| Compound | Space group | Case | Method | Theoretical band gap [eV] | expt. |
|---|---|---|---|---|---|
| ReMoO5 | Cc | biaxial ε∥ = +2%, (100) plane | WC | 0.0 | - |
| selenium(II) iodide (SeI2) | P4_2/mnm | - | rSCAN | 1.0 | - |
| aluminium sulphide (Al2S3) | R-3c | - | DFT (PBE) | 2.5 | Al2S3 (P61): band gap 4.1 eV |
| cubic perovskite strontium titanium oxide | - | - | GW (G0W0@LDA) | 3.3 | band gap 3.26 eV (perovskite) |
| NiPt7Si8 | Pm | - | DFT (PBE) | 0.0 | - |
| CuSn8Sb | C222 | - | DFT (PBEsol) | 0.0 | - |
| CuAu-ordered Ga2PAs | - | +1% biaxial strain parallel to (001), zero out-of-plane strain | HSE06@PBE | 1.4 | unstrained Ga2PAs (alloy, F-43m): band gap 2.0 eV (300 K) |
| CaTlInN2 | Cm | - | SCAN | 0.6 | - |
| HfZrO4 | Cmmm | - | DFT (PBEsol) | 3.7 | - |
| Hf2TiC3 | P-3m1 | biaxial ε∥ = -1.5%, (0001) plane | LDA (VWN) | 0.0 | - |
| SnGeO4 | Cmmm | biaxial ε∥ = +1%, (001) plane | HSE03 | 2.5 | - |
| RbKTiCl6 | F-43m | - | HSE06 hybrid DFT | 3.5 | - |
| CdZnS2 | Ima2 | -4.5% biaxial strain in the (100) plane | r²SCAN+rVV10 | 1.8 | - |
| La2ZnTiO6 | R-3 | -3% biaxial strain in the (0001) plane, other dimensions held | DFT-LDA | 3.0 | unstrained La2ZnTiO6 (P21/c): band gap 3.9 eV (powder, diffuse reflectance) |
| InGaN2 | P-4m2 | - | GW (G0W0@PBE) | 0.7 | In0.5Ga0.5N (alloy, wurtzite, P63mc): band gap 1.75 eV (film, 295 K, optical absorption) |
| zinc silicon nitride (ZnSiN2) | R3m | - | GW (G0W0@PBEsol) | 2.0 | - |